Calculated properties

MS-PBEl predicts that VMo [Pm-3m] has a calculated band gap of 0.00 eV.
GGA-PBEsol gives cubic ZrPdAuSn [F-43m, No. 216] (lattice parameters set to ZrPdCuSn values) a calculated band gap of 0.00 eV.
HISS+SOC predicts that 4H-SnS2 has a calculated band gap of 2.66 eV. When SnS2 (P63mc) is measured, the band gap is 2.22 eV (4-layer polytype, optical absorption).
HSE predicts that orthorhombic LiZrNO [Pmmn, No. 59] has a calculated band gap of 2.93 eV.
PBEsol+DMFT gives rutile NbO2 [P42/mnm, No. 136] (P = 2.5 GPa) a calculated band gap of 0.00 eV. As measured, NbO2 (I41/a) at ambient pressure has a band gap of 0.88 eV.
RS-DDH predicts that orthorhombic Ca2CO4 [Pnma, No. 62] has a calculated band gap of 7.01 eV.
PBE0 gives cubic LiCaCoH6 [F-43m, No. 216] (under biaxial strain of +1% in the (110) plane) a calculated band gap of 5.21 eV.
GGA-PBEsol gives Ga7P5Sb2 [R3m] a calculated band gap of 0.00 eV.
LAK gives rhombohedral HfMnCu3Zn [R3m, No. 160] (remark: not the ground state) a calculated band gap of 0.00 eV.
CAM-B3LYP predicts that Au2CdSiSeS2Te [Cm] has a calculated band gap of 3.14 eV.
DD-PBE0 gives monoclinic Na2Pb2Se3 [C2/m, No. 12] a calculated band gap of 1.98 eV.
HSE predicts that rhombohedral ScAlN2 [R-3m, No. 166] (+3% (0001) biaxial strain, out-of-plane dimension fixed) has a calculated band gap of 1.61 eV.